TaNa₃O₈ (I-42m); DFT (PBE) (remark: doubtful: it includes the strain energy of another functional's geometry); heat of formation -1.4 eV/atom
Ga₂CuZr (P4/nmm); PET-MAD-S 1.6 (machine-learned potential); heat of formation -0.4 eV/atom
CrTiVN3 (P3m1); PET-OMat-S (machine-learned potential); heat of formation -1.1 eV/atom
gallium(II) selenide (I4/mcm); DFT-LDA; heat of formation -0.4 eV/atom; vs measured: GaSe (phase not stated): formation enthalpy -35 kcal/mol, or -0.759 eV/atom (298 K, combustion calorimetry)
tetragonal TlS (I4/mcm); rSCAN (remark: doubtful: it includes the strain energy of another functional's geometry); heat of formation -0.3 eV/atom; vs measured: formation enthalpy -52.72 kJ/mol, or -0.2732 eV/atom (298 K)
ordered NaTa₀.₅Nb₀.₅O₃ (Amm2); MACE-MPA-0 (machine-learned potential); heat of formation -2.7 eV/atom
CuIrAl (Pmmm); DFT (PBEsol); heat of formation -0.2 eV/atom
ReMo₂TiTe₈ (P-6m2); optB88-vdW (remark: doubtful: it includes the strain energy of another functional's geometry); heat of formation -0.2 eV/atom
W5S6Se4 (Cm); DFT-LDA (remark: doubtful: it includes the strain energy of another functional's geometry); heat of formation -0.8 eV/atom
copper antimony diselenide (P3m1); PET-OMAD-S (machine-learned potential); heat of formation 0.0 eV/atom; vs measured: CuSbSe2 (Pnma): formation enthalpy -98.49 kJ/mol (powder, 298 K, EMF)
Ga₂ZnS₂Se₂ (C2); DFT (PBEsol); heat of formation -0.7 eV/atom
HfSiC2 (R3m); rSCAN (remark: doubtful: it includes the strain energy of another functional's geometry); heat of formation -0.1 eV/atom
Al2PAs (Cm); r2SCAN meta-GGA (remark: doubtful: it includes the strain energy of another functional's geometry); heat of formation -0.7 eV/atom
RuNbB (P-62m); DFT (PBEsol); heat of formation -0.6 eV/atom
rutile niobium dioxide; DFT (PBE); heat of formation -2.6 eV/atom; vs measured: formation enthalpy -797 kJ/mol (rutile type)
ZrMoCSn (Pmm2); DFT-LDA (remark: doubtful: it includes the strain energy of another functional's geometry); heat of formation 0.7 eV/atom
Mn₂K₂RbF₇ (I4/mmm); PBE+U; heat of formation -3.0 eV/atom
Ru₂SnBaO₆ (P4/mmm); DFT (PBE); heat of formation -1.3 eV/atom
defect chalcopyrite manganese thiogallate; DFT (PBE); heat of formation -0.7 eV/atom
V₆DyP₆ (P6/mmm); DFT (PBE); heat of formation -0.7 eV/atom
AlGaS₃ (Imma); PET-OMat-S (machine-learned potential); heat of formation -0.7 eV/atom
Sc₂Zn₂S₅ (P-3m1); PET-OMat-S+D3(BJ) (machine-learned potential); heat of formation -1.4 eV/atom
ScGaP (P-62m); DFT (PBEsol); heat of formation -0.7 eV/atom
Sn₄Ag₃Au (Pmma); DFT-LDA (remark: doubtful: it includes the strain energy of another functional's geometry); heat of formation 0.0 eV/atom
TaTiC2 (P-6m2); DFT (PBE) (remark: doubtful: it includes the strain energy of another functional's geometry); heat of formation -0.1 eV/atom
RuNbO4 (Cmmm); DFT (PBEsol) (remark: doubtful: it includes the strain energy of another functional's geometry); heat of formation -1.9 eV/atom
Na₂BiAsSnS₆ (P3); MACE-MPA-0 (machine-learned potential); heat of formation -0.6 eV/atom
TaAsO (P2₁/c); MACE-MPA-0 (machine-learned potential); heat of formation -1.3 eV/atom
CdLi₂Ge (P-6m2); DFT (PBEsol); heat of formation 0.1 eV/atom
SnPbSc₂O₆ (Pmn2₁); DFT (PBE); heat of formation -2.4 eV/atom
GaCuF₄ (R-3m); DFT-LDA (remark: doubtful: it includes the strain energy of another functional's geometry); heat of formation -2.0 eV/atom
nickel germanide (F-43m); PET-OMat-S (machine-learned potential); heat of formation 0.3 eV/atom